Calculated properties

SevenNet-l3i5 (machine-learned potential) gives tetragonal TaWGe2Si2 (#123) a volume per atom of 15 A^3/atom.
r²SCAN+SOC predicts that TaIr (Pmma) has a volume per atom of 16 A^3/atom. Experimentally, it has a volume of 15.47 Å³/atom (diffraction).